Calculated properties

Crystal & Space group & Case & experimental value & Method & Remark & Result \\
\hline
La-123 (LaBCO) & - & +1% uniaxial strain parallel to [001] & - & DFT (PBEsol) & doubtful & avg. transverse strain ε$_T$ -0.250 % \\
Li2NiW2O8 & P-1 & - & a = 4.903, b = 5.597, c = 5.836 Å (powder XRD, on the paper's own axes) & DFT (PBEsol) & - & unit-cell parameter a 4.884 Å; lattice parameter b 5.546 Å; lattice parameter c 5.796 Å; volumetric mass density 7.158 g/cm³; mean nearest-neighbor separation 1.876 Å; minimum first-shell distance around Ni 1.995 Å \\
chromium orthovanadate & Cmmm & - & CrVO4 (Cmcm): volume 11.38 Å³/atom (diffraction) & SevenNet-l3i5 (machine-learned potential) & - & cell volume per atom 10.2 A^3/atom \\
CdI2 & - & sheet & - & rSCAN & - & CBM depth below vacuum 3.71 eV \\
Mo$_3$ZrN$_4$ & P$\bar{3}$m1 & - & - & PET-OMAD-S (machine-learned potential) & - & K$_0$ 315 GPa \\
HfMoO5 & Pmn21 & +2.4% uniaxial strain along [010] & - & DFT-LDA & - & computed band-gap energy 0.71 eV \\
lanthanum monobismuthide & Fm$\bar{3}$m & with the lattice vectors of LaSb & unstrained LaBi (NaCl type, Fm-3m): Debye temperature 179 K (calorimetric, extrapolated to 0 K) & DFT (PBEsol) & - & elastic stiffness c44 15.30 GPa; Poisson's ratio ν$_H$ in the Hill approximation 0.294; longitudinal sound speed in the polycrystalline material 3.536 km/s; S-wave velocity of the polycrystalline material 1.911 km/s; Debye characteristic temperature from elastic data 195.5 K \\
In3GaSe3S & P3m1 & +1.5% biaxial strain in the (0001) plane & - & PBE+D3(BJ) & - & strain perpendicular to the (0001) plane -0.943 % \\
YPr & R$\bar{3}$m & - & - & DFT (PBE) & not the ground state & mean density of states in a window of roughly ±0.2 eV centred on E$_F$ 3.506 states/eV per atom; Fermi-surface average of v$_F$ 1.200 10⁵ m/s; degree of spin polarisation around E$_F$ 61.20 %; maximum local spin moment 2.140 μ_B \\
Ni$_3$Te$_2$ & P2$_1$/m & under biaxial strain of +1% in the (001) plane, other dimensions fixed & - & PET-MAD-S 1.6 (machine-learned potential) & - & total energy per atom referenced to zero strain 1.881 meV atom⁻¹; average of the two in-plane principal stresses (tension taken as positive) 1.682 GPa \\
BiSbSTe$_2$ & - & 2D sheet, ε$_{biax}$ = +3% in plane & - & DFT (PBEsol) & without LO-TO splitting & ω$_{max}$(Γ) 219 cm-1 \\
HfPtS4 & - & sheet, +1% biaxial strain in its plane & - & rSCAN & - & ionization potential (IP) 6.59 eV \\